DFT results

[GGA-PBEsol] PtCu3 [R-3m]: volume = 12.5 Å³/atom
[r2SCAN meta-GGA] K4CdBi2 [R-3m]: volume = 47.1 Å³/atom
[SevenNet-0 (machine-learned potential)] Hf4VGa3 [I4/mcm]: volume = 18.4 Å³/atom
[GGA-PBEsol] InAl4P3Sb2 [No. 44]: volume = 24.7 Å³/atom
[HSE06 hybrid DFT] Pb3SnCa2Sr2Te8 [No. 12]: volume = 34.8 Å³/atom
[r2SCAN meta-GGA] SrAu2Al2 [P4/nmm]: volume = 21.2 Å³/atom
[GGA-PBEsol] AgCaF3 [No. 161]: volume = 15.4 Å³/atom
[r2SCAN meta-GGA] scandium monotelluride [No. 225]: volume = 25.6 Å³/atom; vs experimental value: ScTe (P63/mmc): volume 24.71 Å³/atom (293 K, diffraction)
[MACE-MPA-0 (machine-learned potential)] Zr3Ti3GaSb2 [P-62m]: volume = 19.9 Å³/atom
[HSE06 hybrid DFT] GaInCu2Se4 [No. 82]: volume = 25.8 Å³/atom
[r²SCAN+rVV10] SnCdSCl2 [No. 63]: volume = 24.6 Å³/atom
[GGA-PBEsol] V2Ba4Se5S3 [No. 1]: volume = 27.9 Å³/atom
[r2SCAN meta-GGA] VCsN2 [No. 141]: volume = 18.1 Å³/atom
[r2SCAN meta-GGA] Ru4VHf5 [No. 123] (remark: not the ground state; doubtful): volume = 17.0 Å³/atom
[HSE06 hybrid DFT] Mn2RbCsBr6 [No. 187] (remark: not the ground state): volume = 33.8 Å³/atom
[MACE-MPA-0+D3(BJ) (machine-learned potential)] TeSeO4 [No. 26] (remark: doubtful: it relaxed to a cell whose proportions differ from the given one's by over 8%): volume = 15.1 Å³/atom; vs experimental value: TeSeO4 (P1): volume 15.14 Å³/atom (diffraction)